First-principles data

Q: What does TASK give for GaAl3N4 in P3m1?
A: The computed minimum direct band gap is 4.743 eV.
When Al0.75Ga0.25N (alloy, wurtzite, P63mc) is measured, the band gap is 5.25 eV (film, 300 K, deep-UV photoluminescence).

Task: estimate the DFT-r2SCAN result for AlGaIn₃Sb₅ in Cm, no. 8.
Answer: directionally averaged hole effective mass (harmonic mean) 0.065 mₑ

Q: What does DFT-HSE06 give for MnFeCoSn in Pmmm (remark: doubtful: it relaxed to a cell whose proportions differ from the given one's by over 8%; without LO-TO splitting)?
A: The highest phonon wavenumber at q = 0 (without LO–TO splitting) is 247 1/cm.

Task: estimate the r²SCAN+rVV10 result for TaWSe3Te in P3m1 (+4.5% shear strain between [0001] and [1-100]).
Answer: near-Fermi-level density of states (DOS, window half-width ≈ 0.2 eV) 0.491 states/eV per atom

Task: estimate the PET-OMAD-S (machine-learned potential) result for Sr₃SSe₂ in Immm, no. 71 (remark: without LO-TO splitting).
Answer: highest phonon wavenumber at q = 0 (without LO–TO splitting) 202 1/cm

Task: estimate the DFT-r2SCAN result for NbLaBa₂O₆ in C2/m, no. 12 (-1% axial strain in the [100] direction).
Answer: energy relative to the unstrained structure 0.791 meV atom⁻¹ and axial stress under uniaxial loading (tensile positive) -1.592 GPa

Q: What does DFT-r2SCAN give for AlZn₂MgCa in I-4m2, no. 119?
A: The minimum optical phonon frequency ω_min at the Γ point (imaginary modes negative) is 107.7 1/cm.

Q: What does DFT-PBEsol give for RbCs₃Br₈ in Cm, no. 8?
A: The G_VRH is 3.13 GPa, the Young's modulus (Voigt–Reuss–Hill average) is 8.51 GPa, the maximum phonon frequency at Γ (simulation cell) is 213.6 1/cm, the ΔE_mix vs. C2/m CsBr₂ and C2/m RbBr₂ is 1.904 meV atom⁻¹, the Poisson's ratio (Hill) is 0.360 and the polycrystalline longitudinal elastic wave velocity vl is 1.998 km s⁻¹.

Q: What does HSE06+D3 give for SbNS₂Cl₆ in Immm, no. 71 (external pressure of 2 GPa)?
A: The a is 6.875 angstrom, the b is 7.738 angstrom, the c-axis lattice parameter is 8.955 angstrom, the crystal density is 2.876 g/cm3, the mean distance to the closest neighbouring atom is 2.097 angstrom and the minimum first-shell distance around S is 1.473 angstrom.
Experiment gives SbNS2Cl6 (Immm) a = 7.07, b = 7.976, c = 9.299 Å (diffraction, on the paper's own axes).

Q: What does DFT-r2SCAN give for CaSrBa₂O₄ in P2/m, no. 10?
A: The formation energy from the elements is -2.86 eV per atom.

Q: What does PET-MAD-S 1.6 (machine-learned potential) give for Al₂InP₃ in P3m1, no. 156 (+0.5% isotropic strain within the (0001) plane)?
A: The energy relative to the unstrained structure is 0.530 meV atom⁻¹ and the average in-plane stress (σxx + σyy)/2 (tensile > 0) is 0.776 GPa.

Task: estimate the HSE06+BSE result for NbAlO₄ in P2/c, no. 13.
Answer: ground-state direct-exciton binding energy 0.847 eV, energy of the first bright exciton 4.107 eV and n at 589 nm including e–h interaction 2.241

Q: What does TPSS give for W₄TaTi in Cmmm, no. 65?
A: The near-Fermi-level density of states (DOS, window half-width ≈ 0.2 eV) is 0.681 states/eV per atom.

Q: What does DFT (LDA) give for Zn₂CdMgTe₂S₂ in P2, no. 3?
A: The formation energy from the elements is -0.69 eV per atom.

Q: What does PET-OMat-S (machine-learned potential) give for Al6BP7 in R3m?
A: The formation energy from the elements is -0.47 eV per atom.

Q: What does DFT-PBEsol give for Ga₄Mo₂Ti₅Hf in C2/m, no. 12?
A: The volume is 15.7 Å³/atom.